Ag1 In1 (C2/m), ε_biax = +3% in the (001) plane by DFT (LDA) => density of states N(E) averaged over approximately EF ± 0.2 eV 0.331 states/eV per atom, average vF 11.97 10⁵ m/s, mean in-plane normal stress in the tension-positive convention 2.535 GPa
Cd1 Mg3 O6 Zn2 (Cm) by DFT-PBEsol (remark: doubtful: the differences between the cells may be largely numerical noise or rounding) => average electron effective mass 0.25 m_0
HfZr2MoO8 (P-4m2) by DFT (LDA) => magnetic moment 0.00 μ_B/atom
O3 Sr1 Ti1 (P4mm) by DFT-PBEsol => mean atomic volume 11.8 Å³ per atom; vs experiment: O3 Sr1 Ti1 (Pm-3m): volume = 11.85 Å³/atom (diffraction)
Ge1 Sc2 Se2 Te2 (Imm2), ε_biax = -2% in the (001) plane by DFT (LDA) (remark: doubtful: the gap is so narrow that the bands may be crossed or inverted) => theoretical lowest direct bandgap 0.045 eV
hexagonal GeSb4Te7 (P-3m1), ε_biax = +1% in the (0001) plane by rev-vdW-DF2 => ε⊥ (normal to the (0001) plane) -1.101 %
rutile NbO2 (P42/mnm) by DFT-PBE => mean atomic volume 12.3 Å³ per atom; vs experiment: NbO2 (I41/a): volume = 11.72 Å³/atom (diffraction)
TiTaSi4 (F222) by DFT-PBE => mean atomic volume 14.4 Å³ per atom
Fe1 Ga2 Te4 (P-42m), at a pressure of 1.5 GPa by DFT-PBE => highest spin moment of any atom 3.048 Bohr magnetons
N3 Nb2 Zr1 (Immm), +2.4% equibiaxial strain in (100), other strain components zero by BLYP => density of states N(E) averaged over approximately EF ± 0.2 eV 0.403 states/eV per atom, elastic strain energy 24.34 meV atom⁻¹, mean in-plane normal stress in the tension-positive convention 12.98 GPa
Ga5 N6 Sc1 (Cm) by GFN1-xTB (tight binding) => lowest optical-branch frequency at the BZ center (negative for an imaginary mode) 73.54 cm^-1
zinc-blende GaN (F-43m) by GW (G0W0@PBE) => theoretical lowest direct bandgap 2.770 eV; vs experiment: band gap = 3.3 eV (zincblende, 0 K, direct)
rock-salt GeSe (Fm-3m), -1.5% biaxial strain in the (001) plane by AM05 => mean atomic volume 20.9 Å³ per atom; vs experiment: unstrained GeSe (Pnma): volume = 22.91 Å³/atom (diffraction)
Ba1 Se1 Te1 Zn1 (R3m), same cell size and shape as SrZnSeTe by DFT-PBEsol => theoretical band gap Eg 1.11 eV
Al1 Ga3 N4 (P3m1), +1% equibiaxial strain in (0001), other strain components zero by DFT (LDA) => average nearest-neighbor distance 1.923 Å, min. Ga–1NN distance 1.936 Å, longest Ga–neighbour distance in the first coordination sphere 1.951 Å
Cd3 S1 Te5 Zn3 (P3m1) by PET-OMat-S+D3(BJ) (machine-learned potential) => K0 46 GPa
Al1 In2 N1 Sb2 (C2/m) by PET-MAD-S 1.6 (machine-learned potential) => mean atomic volume 24.7 Å³ per atom
Al1 La2 O6 Sc1 (P4/mmm), at a pressure of 4 GPa by DFT-PBE => mean atomic volume 12.0 Å³ per atom
Ba1 F2 Hf1 O2 (R3m), at a pressure of 1.5 GPa by DFT-PBE => mean atomic volume 14.7 Å³ per atom
Ge1 S1 Se1 Sn1, 2D sheet, uniaxial Δa/a0 = +2%, with a the shortest lattice vector by PW91 => ionization potential 4.76 eV
Ba2 O6 Sc1 Ta1 (P4/mmm), same cell size and shape as Ba2AlTaO6 by DFT-PBE (remark: doubtful) => relative permittivity εr (electronic contribution, averaged over directions) 5.128, long-wavelength refractive index n∞ averaged over polarisation directions 2.265
Hf1 S4 Zr1 (P3m1) by rev-vdW-DF2 => formation enthalpy -1.71 eV/atom
rock-salt EuO, -1% uniaxial deformation along [111] by DFT-PBE => magnetic moment 3.47 μ_B/atom; vs experiment: unstrained EuO (rock-salt, Fm-3m): saturation moment per atom = 3.4 μB
Bi1 Cs2 Sb1 Te4 (C2/m) by DFT-r2SCAN (remark: doubtful) => reciprocal of the direction-averaged inverse hole effective mass 0.790 m_0
wurtzite CdO, ε_biax = -1% in the (0001) plane by DFT-PBEsol => lattice parameter a 3.601 Å, c 5.780 Å, density 6.569 g/cm^3, average nearest-neighbor distance 2.189 Å, min. Cd–1NN distance 2.189 Å, longest Cd–neighbour distance in the first coordination sphere 2.205 Å; vs experiment: unstrained CdO (Fm-3m): density = 8.15 g/cm³ (293 K, crystalline)
Pb4 S5 Sb2 Te2 (R-3m), -1.6% uniaxial deformation along [1-100] by vdW-DF-cx => mean atomic volume 27.7 Å³ per atom
Br1 Cd1 Cs1 I2 (Pmmm), +1.2% uniaxial deformation along [010] by HSE06@PBE => theoretical lowest direct bandgap 2.228 eV
Pt1 S4 Se2 Sn2 (P-3m1) by rev-vdW-DF2 => average electron effective mass 0.33 m_0
Nb1 S2, 2D sheet, +3% equibiaxial in-plane strain by DFT-PBEsol (remark: without LO-TO splitting) => highest optical phonon frequency at Γ 373 cm^-1
Al2 As2 Ga1 Sb1 (I-4m2) by DFT (LDA) (remark: without LO-TO splitting) => highest optical phonon frequency at Γ 371 cm^-1
Ga5 In1 N6 (P3m1), ε_biax = +1.5% in the (0001) plane by DFT-PBEsol => reciprocal of the direction-averaged inverse hole effective mass 0.518 m_0, elastic strain energy 6.053 meV atom⁻¹, mean in-plane normal stress in the tension-positive convention 5.356 GPa
C2 N2 Se2 Sr1 (C2/c) by DFT-PBEsol => formation enthalpy -0.30 eV/atom